First-principles data

Crystal, Space group, System, Functional, Remark, Result, experimental value
GeBiSbTe4, R3m, "two-dimensional crystal, 1L nanosheet", LDA, doubtful, ionization potential 4.7 eV, -
(11-20)-oriented cadmium tin arsenide surface, R-3m, 4.0 Å thick film, rSCAN, doubtful: it includes the strain energy of another functional's geometry, E_surf 0.3 J/m², -
Co2Fe2Mn, Immm, -, MEAM (force field), -, mean atomic volume 12 Å³/atom, -
GaAlO3, R3c, -, PBE, -, computed bandgap energy 4.0 eV, "GaAlO3 (alloy, R-3c): band gap = 6.45 eV (film, XPS energy-loss onset)"
Ru2NbSrSi2, P4mm, -, PBE, -, average DOS within approximately ±0.4 eV of the Fermi level 0.775 states/eV per atom, -
silver, -, -, r²SCAN, -, mean atomic volume 17 Å³/atom, volume = 16.87 Å³/atom (diffraction)
HfZrO4, Pc, "(010) surface, 10.1 Å film", HSE06@PBE, -, computed direct band gap 5.327 eV, -
NiCoCaAs2, I-4m2, -, PBEsol, -, length of lattice vector a 3.987 angstrom; length of lattice vector c 10.02 angstrom; ρ_calc 6.411 g/cc; nearest-neighbor distance averaged over all atoms 2.478 angstrom; minimum nearest-neighbour distance 2.319 angstrom, -
(001)-oriented scandium monogermanide surface, Cmcm, 9.3 Å thick film, PBE, -, work function 3.7 eV, -
Bi2Te2Se, R-3m, "two-dimensional crystal, 1L nanosheet", PBE+D3(BJ), -, nearest-neighbor distance averaged over all atoms 3.047 angstrom; thickness between the outermost atoms 7.271 angstrom; length of lattice vector a 4.263 angstrom, -
ZrP2, Pnma, -, LDA, doubtful: it includes the strain energy of another functional's geometry, formation energy per atom -1.1 eV/atom, -
(0001)-oriented SnMg3 surface, P6_3/mmc, 12.8 Å thick film, PBE, -, work function 3.6 eV, -
Al5GaAs2Sb4, C2, "neutral Al vacancy (site 5 of 5), 36-atom cell, from the pure elements", LDA, doubtful, formation enthalpy 2.7 eV, -
smithsonite (zinc carbonate), -, -, HSE06, -, computed largest spacing between adjacent energy levels near the Fermi level 5.638 eV; computed energy separation between the highest filled and lowest empty states 5.638 eV, -
potassium tetrafluoromanganate(II), I4/mmm, "(001) surface plane, 13.1 Å thick film", PBEsol, -, electron affinity 1.1 eV, -
(10-10)-oriented NiFe2 surface, P-3m1, 16.8 Å thick film, MEAM (force field), -, E_surf 2.3 J/m², -
(110)-oriented iron monoaluminide surface, Pm-3m, 4.0 Å thick film, MEAM (force field), -, E_surf 1.5 J/m², -
tetradymite-type Sb2SeTe2, R-3m, "sheet, 2 layers", PBEsol+D3, -, electron affinity 4.5 eV, -
WMoSe4, P-6m2, "In substituting for Mo, 1 in 4", PBE+D3(BJ), -, length of lattice vector a 3.328 angstrom; length of lattice vector c 12.76 angstrom; mean dopant-site bond length (CN = 6) 2.690 angstrom; relative change in volume per atom 2.984 %, -
(10-11)-oriented CuPt surface, R-3m, 6.9 Å thick film, r²SCAN, doubtful: it includes the strain energy of another functional's geometry, E_surf 1.9 J/m², -
3R-niobium disulfide, -, "two-dimensional crystal, 1L nanosheet", rVV10, -, formation energy per atom -1.1 eV/atom, -
VWS2Se2, P3m1, "Nb_W, 1 out of 4", PBE+D3(BJ), -, length of lattice vector a 3.240 angstrom; length of lattice vector c 12.09 angstrom; mean dopant-site bond length (CN = 6) 2.502 angstrom; relative change in volume per atom 0.759 %, -
NbWMo2Te8, P-6m2, -, PBE, -, average DOS within approximately ±0.4 eV of the Fermi level 0.285 states/eV per atom, -
Nb2CS2, -, "N_C in a sheet, doped with 14.3% nitrogen", PBEsol, -, average DOS within approximately ±0.4 eV of the Fermi level 0.295 states/eV per atom, -
Si2CGe, P3m1, "neutral C_Si (3-fold site), 36 atoms per supercell", LDA, -, average DOS within approximately ±0.4 eV of the Fermi level 0.227 states/eV per atom, -
In3AlGa2N6, P31m, -, PBEsol, -, mean atomic volume 13 Å³/atom, -
NbTaY2O8, C2, "neutral H_i, pure-element reservoirs, 24-atom supercell", PBEsol, -, formation enthalpy 1.5 eV, -
β-silicon nitride, -, "C_N (site 1 of 2), 1 out of 16", HSE06@PBE, -, computed energy separation between the highest filled and lowest empty states 1.677 eV; max. atomic spin moment m_s 0.227 μB, -
HfC, -, "(001) film, about 12 Å thick, with Zr for the outermost Hf", PBEsol, -, average DOS within approximately ±0.2 eV of the Fermi level 0.158 states/eV per atom, -
(11-20)-oriented SnGeSSe surface, R3m, 6.0 Å thick film, r²SCAN, -, electron affinity 4.1 eV, -
MoNbTaP3, Amm2, -, PBEsol, -, mean atomic volume 15 Å³/atom, -
fluorite-type CuAl2, -, -, PBEsol, -, average DOS within approximately ±0.2 eV of the Fermi level 0.281 states/eV per atom; mean magnitude of the group velocity on the Fermi surface 11.47 10⁵ m/s, -